{"formula": "TiIrP", "sg": "Pnma", "case": "neutral phosphorus antisite on the titanium site (P_{Ti}), cell size N_atoms = 24", "xc": "HSE06", "density of electronic states g(E) within roughly 0.4 eV on either side of the Fermi level [states/eV per atom]": 0.235}
{"formula": "MgPt3", "sg": "Pm-3m", "xc": "LDA", "remark": "doubtful: it includes the strain energy of another functional's geometry", "formation enthalpy [eV per atom]": -0.57, "experiment": "formation enthalpy -0.461 eV per atom (at 298 K, by solution calorimetry)"}
{"formula": "6R-tantalum disulfide", "sg": "R3m", "case": "titanium on the tantalum site (Ti_{Ta}) (site 1 of 2), sublattice concentration 1/8", "xc": "PBEsol+DMFT", "largest persistent d-electron local moment in the paramagnet [Bohr magnetons]": 0.126, "highest instantaneous on-site magnetic moment of the d electrons [Bohr magnetons]": 1.499}
{"formula": "D022 VPt3", "sg": "I4/mmm", "xc": "LDA", "density of electronic states g(E) within roughly 0.4 eV on either side of the Fermi level [states/eV per atom]": 0.977, "electron spin polarization in an energy window around E_F [%]": 15.87, "largest single-site spin moment (m_max) [Bohr magnetons]": 0.518, "experiment": "VPt3 (phase not stated): ordered moment 1 μB (for V, 1.7 K, atomically ordered)"}
{"formula": "WTi3O8", "sg": "C2/m", "case": "neutral oxygen vacancy (V_{O}) (site 1 of 3), 36-atom supercell, elemental reference states", "xc": "HSE06", "remark": "doubtful: it includes the strain energy of another functional's geometry", "formation energy E_f [eV]": 5.30}
{"formula": "BaAg4Zn4(1 0 1)", "sg": "I4/m", "case": "film thickness 8.1 Å", "xc": "PBEsol", "density of electronic states g(E) within roughly 0.2 eV on either side of the Fermi level [states/eV per atom]": 0.410}
{"formula": "calcium monophosphide", "sg": "P-62m", "xc": "HSE06", "lattice constant a [angstrom]": 7.643, "cell length c [angstrom]": 5.712}
{"formula": "SnSi7C2Ge6", "sg": "Imm2", "case": "neutral interstitial copper (Cu_{i}), 32-atom supercell, elemental reference states", "xc": "PBEsol", "formation energy E_f [eV]": -0.17}